Simulation summary

We ran DFT-PBE on W in Im-3m and found that its lattice constant a is 3.183 Å, its mass density is 18.93 g/cc and its mean NN distance is 2.757 Å. Measurements on it find a = 3.165 Å (cubic, 293 K, asymmetric X-ray film method) and a density of 19.3 g/cm³ (bulk). We ran PBE+U on GdCu2P2 in P4/nmm and found that its lattice constant a is 4.141 Å and its lattice constant c is 9.385 Å. We ran DFT-PBEsol on K2NiF4-type Ba2ZrS4 (+0.5% biaxial strain in the (001) plane) and found that its lattice constant a is 4.959 Å, its lattice constant c is 15.61 Å, its mass density is 4.274 g/cc, its mean NN distance is 2.665 Å, its shortest center-to-vertex distance in the Zr coordination polyhedron is 2.479 Å and its d_max from Zr to its first coordination shell is 2.555 Å. Measurements on unstrained Ba2ZrS4 (I4/mmm) find a = 4.854, c = 15.911 Å (single crystal, 100 K, single-crystal X-ray diffraction). We ran rev-vdW-DF2 on InB7N8 in Amm2 (at 1 GPa) and found that its lattice constant a is 2.593 Å, its b-axis lattice constant is 12.51 Å, its lattice constant c is 9.366 Å, its mass density is 3.306 g/cc, its mean NN distance is 1.481 Å and its shortest center-to-vertex distance in the N coordination polyhedron is 1.347 Å. We ran DFT-PBE on Hf4C3N in Pm-3m and found that its lattice constant a is 4.619 Å, its mass density is 12.87 g/cc and its mean NN distance is 2.310 Å. When InGaCuO4 in R3m is calculated with DFT-PBEsol, the lattice constant a is 3.382 Å, the lattice constant c is 24.56 Å, the mass density is 6.392 g/cc, the mean NN distance is 1.972 Å, the shortest center-to-vertex distance in the In coordination polyhedron is 2.176 Å and the d_max from In to its first coordination shell is 2.244 Å. We ran DFT-PBEsol on CaPbF4 in R-3m and found that its lattice constant a is 4.011 Å, its lattice constant c is 19.63 Å, its mass density is 5.888 g/cc, its mean NN distance is 2.387 Å, its shortest center-to-vertex distance in the Ca coordination polyhedron is 2.324 Å and its d_max from Ca to its first coordination shell is 2.423 Å. When TiSi3C4 in P3m1 (at 3 GPa) is calculated with DFT-PBEsol, the lattice constant a is 3.105 Å, the lattice constant c is 20.64 Å, the mass density is 3.472 g/cc, the mean NN distance is 1.899 Å, the shortest center-to-vertex distance in the Ti coordination polyhedron is 1.954 Å and the d_max from Ti to its first coordination shell is 2.062 Å. We ran DFT-r2SCAN on Sn2Si4C5Ge in Pm (-2.4% uniaxial strain along [100]) and found that its lattice constant a is 4.485 Å, its b-axis lattice constant is 3.203 Å, its lattice constant c is 10.95 Å, its mass density is 5.094 g/cc, its mean NN distance is 1.983 Å and its shortest center-to-vertex distance in the Sn coordination polyhedron is 2.118 Å. We ran rev-vdW-DF2 on SnCdTe2 in P-6m2 (at 6 GPa) and found that its lattice constant a is 3.762 Å, its lattice constant c is 18.49 Å, its mass density is 7.129 g/cc, its mean NN distance is 2.828 Å, its shortest center-to-vertex distance in the Sn coordination polyhedron is 2.903 Å and its d_max from Sn to its first coordination shell is 2.903 Å. We ran DFT-PBEsol on YScTa2O8 in P2 (-1% uniaxial strain along [010]) and found that its lattice constant a is 4.976 Å, its b-axis lattice constant is 5.589 Å, its lattice constant c is 5.175 Å, its mass density is 7.213 g/cc, its mean NN distance is 1.964 Å and its shortest center-to-vertex distance in the Ta coordination polyhedron is 1.888 Å. When Ni2Si in Pnma is calculated with DFT-PBEsol, the lattice constant a is 4.915 Å, the b-axis lattice constant is 3.700 Å, the lattice constant c is 7.008 Å, the mass density is 7.582 g/cc, the mean NN distance is 2.301 Å and the shortest center-to-vertex distance in the Si coordination polyhedron is 2.291 Å. In the lab, it shows a = 4.992, b = 3.741, c = 7.061 Å (on the paper's own axes) and a density of 7.405 g/cm³ (X-ray). When ordered AlSe0.5S0.5 in P3m1 (-0.8% biaxial strain in the (0001) plane) is calculated with PBE+D3(BJ), the lattice constant a is 3.607 Å, the lattice constant c is 16.05 Å, the mass density is 3.030 g/cc, the mean NN distance is 2.374 Å, the shortest center-to-vertex distance in the Se coordination polyhedron is 2.419 Å and the d_max from Se to its first coordination shell is 2.420 Å. When W3MoO12 in I4mm is calculated with DFT (LDA), the lattice constant a is 7.495 Å, the lattice constant c is 7.776 Å, the mass density is 6.382 g/cc and the mean NN distance is 1.823 Å. When RuCo2Cu in Cm (-3% biaxial strain in the (100) plane) is calculated with DFT-PBE, the lattice constant a is 8.761 Å, the b-axis lattice constant is 2.472 Å, the lattice constant c is 4.334 Å, the mass density is 10.17 g/cc, the mean NN distance is 2.472 Å and the shortest center-to-vertex distance in the Cu coordination polyhedron is 2.471 Å. We ran DFT-PBEsol on Ni2AgSn in Fm-3m (+1.5% uniaxial strain along [111]) and found that its lattice constant a is 6.101 Å, its mass density is 10.06 g/cc, its mean NN distance is 2.629 Å, its shortest center-to-vertex distance in the Sn coordination polyhedron is 2.627 Å, its d_max from Sn to its first coordination shell is 2.687 Å and its mean ε_trans is -0.424 %.